Simulation summary

## L10 CuPd
PET-OMAD-S (machine-learned potential) results
formation enthalpy: -0.1 eV per atom
measured: CuPd (Pm-3m): formation enthalpy -25.3 kJ/mol